Calculated properties

| formula | space group | case | theory | remark | volume per atom [Å^3/atom] | expt. |
|---|---|---|---|---|---|---|
| trigonal Re7V2 | P-3m1, no. 164 | - | r²SCAN+SOC | - | 14.4 | - |
| orthorhombic Pd5Ni5Ta2 | Pmmm, no. 47 | uniaxial strain ε = -2% along [010] | EAM (force field) | - | 13.7 | - |
| tetragonal Ti2SrPbO6 | P4/mmm, no. 123 | pressurized to 6 GPa | PET-OMAD-S (machine-learned potential) | - | 11.5 | - |
| monoclinic PbTi2KO6 | C2/c, no. 15 | - | MACE-MPA-0 (machine-learned potential) | - | 16.5 | - |
| KPrO2 | R-3m | - | r2SCAN meta-GGA | - | 17.6 | volume 17.83 Å³/atom (diffraction) |
| orthorhombic W5Nb2Ta | Cmcm, no. 63 | - | PET-MAD-S 1.6 (machine-learned potential) | - | 16.7 | - |
| NaLiSc2S4 | P3m1 | -4.5% biaxial strain in the (0001) plane | HSE06 hybrid DFT | - | 17.9 | - |
| cubic InCs2SbI6 | Fm-3m, no. 225 | - | MACE-MPA-0 (machine-learned potential) | - | 50.3 | - |
| Zr2ZnC | P63/mmc | - | PET-MAD-S 1.6 (machine-learned potential) | - | 16.9 | - |
| triclinic PtCrF6 | P-1, no. 2 | - | HSE06 hybrid DFT | - | 12.8 | - |
| B2 ruthenium aluminide | Pm-3m, no. 221 | -0.8% isotropic strain within the (110) plane | DFT (PBEsol) | - | 13.0 | unstrained RuAl (Pm-3m): volume 13.39 Å³/atom (diffraction) |
| tetragonal Ni2TaW5 | P-4m2, no. 115 | - | r²SCAN+rVV10 | - | 14.7 | - |
| hexagonal MnGe (manganese monogermanide) | P6/mmm, no. 191 | magnetic ordering: ferromagnetic | HSE12s | doubtful | 19.6 | - |
| orthorhombic GaN (gallium(III) nitride) | Fmm2, no. 42 | - | vdW-DF3-opt1 | - | 13.3 | GaN (P63mc): volume 11.52 Å³/atom (diffraction) |
| orthorhombic PdPt6Fe5 | Cmmm, no. 65 | - | r2SCAN meta-GGA | - | 14.2 | - |
| trigonal Sn2NiInCu | P3m1, no. 156 | - | MACE-MPA-0 (machine-learned potential) | - | 19.9 | - |
| tetragonal Au3Ni4 | I4/mmm, no. 139 | - | DFT (PBEsol) | - | 13.3 | - |
| tetragonal In3Sb2As | I4/mmm, no. 139 | - | PET-OMat-S (machine-learned potential) | - | 27.3 | - |
| hexagonal In2CuAg | P-6m2, no. 187 | - | r2SCAN meta-GGA | - | 19.2 | - |
| orthorhombic MoV4Ti | Cmmm, no. 65 | - | PET-OMat-S (machine-learned potential) | - | 14.4 | - |
| cubic SnBa3O5 | P-43m, no. 215 | - | rigid-ion Morse (force field) | - | 21.7 | - |
| tetragonal Fe4V3 | I4/mmm, no. 139 | +2% isotropic strain within the (001) plane | PET-OMat-S (machine-learned potential) | - | 12.4 | - |
| GdC2 | C2/c | - | HSE12s | - | 14.7 | - |
| BaCdSeTe | R3m | - | r2SCAN meta-GGA | - | 32.4 | - |
| Pd8CuAgIn6 | I4/mmm | - | SevenNet-l3i5 (machine-learned potential) | - | 17.4 | - |
| tetragonal Ni4Pt | I4/mmm, no. 139 | spin-restricted | DFT (PBEsol) | - | 11.4 | - |
| monoclinic Al7Co2Nb2Ta | Cm, no. 8 | uniaxial strain ε = +1.5% along [010] | PET-OMat-S (machine-learned potential) | - | 15.3 | - |
| In4AlPAs4 | Imm2 | - | vdW-DF2 | - | 29.9 | - |
| monoclinic InCsSe2 | C2/c, no. 15 | - | DFT (PBEsol) | - | 36.6 | - |
| monoclinic Si (silicon) | C2/m, no. 12 | +3.6% isotropic strain within the (010) plane | r2SCAN meta-GGA | - | 22.2 | unstrained Si (Fd-3m): volume 20.02 Å³/atom (298 K, diffraction) |
| tetragonal Mo3Ta5 | P4/mmm, no. 123 | - | PET-OMat-S (machine-learned potential) | - | 17.2 | - |
| tetragonal In3NaAs2Se2 | P-4m2, no. 115 | - | SG4 | - | 29.4 | - |